First-principles data

* Mg5Sc3 (No. 139): LAK calculated band gap 0.0 eV
* ordered Cs0.25Li0.75TaS3 (No. 204): TPSSh calculated band gap 0.6 eV
* O (No. 136): SCAN0 calculated band gap 5.5 eV
* Ca2Cu2CoO2S2 (No. 139), same cell size and shape as Sr2Cu2CoO2S2: HSE06 hybrid DFT calculated band gap 0.0 eV
* YAu3Si2 (P6/mmm): r2SCAN meta-GGA calculated band gap 0.0 eV
* LiIn3Sb2Te2 (No. 115): B3LYP calculated band gap 1.3 eV
* HfSiS (No. 129): HSE06 hybrid DFT calculated band gap 0.0 eV [expt.: band gap = 0 eV (PbFCl-type tetragonal, metallic, no gap)]
* BaGa2P2O7 (No. 155), same cell size and shape as BaGa2B2O7: N12 (remark: doubtful: a control may not isolate what it is meant to, or may not be quite as described) calculated band gap 4.2 eV
* Pb2CdSnTe4 (R3m): mTASK calculated band gap 0.5 eV
* Li2Si3O7 (No. 57), uniaxial [100] strain of +1.6%, laterally clamped: r2SCAN meta-GGA calculated band gap 6.0 eV
* ordered Mg0.2Zn0.8S0.6Se0.4 (No. 44): DFT (PBEsol) calculated band gap 1.8 eV
* ordered CsZnAs0.5P0.5 (No. 187): DFT (PBEsol) calculated band gap 0.3 eV
* Ag2LaSbTe3S (No. 6): r²SCAN+D3(BJ)+SOC calculated band gap 0.0 eV
* C2H5AsO2 (No. 1), at 4 GPa: HSE06+D3(BJ) calculated band gap 5.3 eV
* Y3Ni2AuAl3 (No. 189): BLYP calculated band gap 0.0 eV
* ordered Mg0.5Cd0.5S (No. 156), same cell size and shape as MgZnS2: DFT (PBEsol) calculated band gap 2.2 eV
* D019 WCo3 (No. 194): HSE06 hybrid DFT calculated band gap 0.0 eV
* W3MoO12 (I4mm), at 3 GPa: MS2 calculated band gap 0.5 eV
* FeGa12 (No. 204), same cell size and shape as FeAl12: r2SCAN meta-GGA calculated band gap 0.0 eV
* TaNbFe (No. 69): r²SCAN-L calculated band gap 0.0 eV
* SiS (No. 74): QSGW calculated band gap 1.7 eV
* ScTa2Al4 (No. 139), same cell size and shape as ScTa2Ga4: HSE06 hybrid DFT calculated band gap 0.0 eV
* NbV2Ge (No. 40), same cell size and shape as NbV2Si: HISS+SOC calculated band gap 0.0 eV
* Mg2Cd2S3Se (Cmm2): B1WC calculated band gap 2.8 eV